Formula	Symmetry	Case	Functional	Remark	Result	observed
Cs2NiTe2	Pbam, no. 55	temperature: 600, doping: 21	scattering in proportion to the density of states in r2SCAN with spin-orbit coupling	-	Seebeck coefficient with 10²¹ electrons per cm³ at 600 K, with scattering in proportion to the density of states -173 μV/K; Seebeck coefficient with 10²¹ holes per cm³ at 600 K, with scattering in proportion to the density of states 245 μV/K	-
Rb2Na2Sn2Sb2BrCl	R3m, no. 160	-	HSE06+D3	-	calculated least direct gap 1.23 eV; energy above competing phases 27 meV/atom	-
sillenite-type bismuth silicon oxide	-	-	HSE06	-	volume 15.9 Å³/atom	volume = 15.63 Å³/atom (diffraction)
Na4Li2Fe3(PO4)4	P-1	-	r2SCAN+U	the magnetic order is undecided	largest atomic moment 3.49 μB; magnetisation 0.15 T; lead of parallel spins over the best other order -2 meV per magnetic atom	-
BaLuSn2SbTeO12	P3	temperature: 300	Boltzmann equation in PET-MAD, on a structure that the potential relaxed and DFT didn't	-	mean lattice thermal conductivity at 300 K by the Boltzmann equation in a learned potential 4.79 W/(m K); lattice thermal conductivity in its best direction at 300 K by the Boltzmann equation in a learned potential 5.94 W/(m K); lattice thermal conductivity in its worst direction at 300 K by the Boltzmann equation in a learned potential 2.49 W/(m K); ratio of the best direction's lattice thermal conductivity to the worst's at 300 K by the Boltzmann equation in a learned potential 2.39; mean lattice thermal conductivity with one isotope of each element at 300 K by the Boltzmann equation in a learned potential 4.85 W/(m K); mean width of the phonons, as a share of their frequency, at 300 K by the Boltzmann equation in a learned potential 1.07 %	-
MgAs2O6	P-31m, no. 162	temperature: 300	Boltzmann equation in r2SCAN	-	mean lattice thermal conductivity at 300 K by the Boltzmann equation in r2SCAN 19.72 W/(m K); lattice thermal conductivity in its worst direction at 300 K by the Boltzmann equation in r2SCAN 9.36 W/(m K); ratio of the best direction's lattice thermal conductivity to the worst's at 300 K by the Boltzmann equation in r2SCAN 2.66; mean width of the phonons, as a share of their frequency, at 300 K by the Boltzmann equation in r2SCAN 0.89 %; share of the lattice thermal conductivity that is tunnelling between modes at 300 K by the Boltzmann equation in r2SCAN 1.43 %	-
BeB2S4	Pc, no. 7	-	r2SCAN	-	lattice thermal conductivity along a at 300 K by the Boltzmann equation in r2SCAN 37.74 W/(m K); lattice thermal conductivity along b at 300 K by the Boltzmann equation in r2SCAN 42.50 W/(m K); lattice thermal conductivity along c at 300 K by the Boltzmann equation in r2SCAN 49.17 W/(m K); free path beyond which half of the heat is carried at 300 K by the Boltzmann equation in r2SCAN 177.0 nm; mean lattice thermal conductivity with one isotope of each element at 300 K by the Boltzmann equation in r2SCAN 44.54 W/(m K); share of the heat-carrying phonons' scattering that is by four-phonon collisions at 300 K by the Boltzmann equation in r2SCAN 2.2 %	-
Na2Sn2S3	Cm, no. 8	-	HSE06	-	calculated band gap 1.92 eV	-
PdTe3	R-3m	-	vdW-DF3-opt2	-	magnetic moment 0.00 μB/atom	-
Cu3Ag3Sn4Si6P12	R3m, no. 160	-	r2SCAN	-	volume 19.1 Å³/atom	-
NaCuB3Se	I4/mmm	-	HSE06	-	calculated least direct gap 1.18 eV	-
TlPb2LaSnSe4S	P6_3mc, no. 186	-	Meep, on r2SCAN with the gap of HSE06	-	wire-grid extinction ratio at 365 nm 49.8 dB; wire-grid transmittance at 365 nm 60 %	-
Tl3FeS4	C2, no. 5	(001) facet	r2SCAN	perhaps lowered by a distortion	surface energy 0.31 J/m2	-
bismuth monotelluride (BiTe)	R3m, no. 160	-	r2SCAN+rVV10	-	width of the hyperbolic range of photon energy 0.00 eV; chroma C* 1; lightness L* 86; redness a* 0.00; yellowness b* -1; least plasma energy over polarisations 1.44 eV	-
Hg2ZnTe3	Imm2, no. 44	-	r2SCAN	-	volume 32.9 Å³/atom	-
Ru3OsSi4	R-3m, no. 166	(10-14) facet	r2SCAN	-	work function 4.66 eV	-
Ga2Al3SI9	P1, no. 1	-	r2SCAN with the gap of HSE06, with independent particles	-	film's extinction coefficient k at 193 nm 1.14; film's refractive index n at 193 nm 2.22	-
lithium orthotantalate (Li3TaO4)	C2/m, no. 12	-	PBEsol	-	shear modulus 56 GPa; Young's modulus 139 GPa	-
Li15Mg9Pd11AgSn12	P3m1	-	r2SCAN+rVV10	-	calculated band gap 0.00 eV	-
LiAgSe	R-3m, no. 166	-	r2SCAN with spin-orbit coupling	-	band gap by r2SCAN with spin-orbit coupling 0.00 eV	-
MgNiP2O7	P1, no. 1	-	r2SCAN+U	the magnetic order is undecided	magnetic moment 0.06 μB/atom	-
Pb25Mg7Se8S24	R3m, no. 160	-	r2SCAN+rVV10	without LO-TO splitting	highest zone-center phonon 254 cm-1	-
pyrochlore lanthanum stannate	-	-	r2SCAN	-	density 6.75 g/cm³; energy above competing phases -120 meV/atom; cohesive energy 5.93 eV/atom	-
Hf5Zr3Ti	P-62m, no. 189	-	r2SCAN	-	shear modulus 57 GPa; Young's modulus 145 GPa	-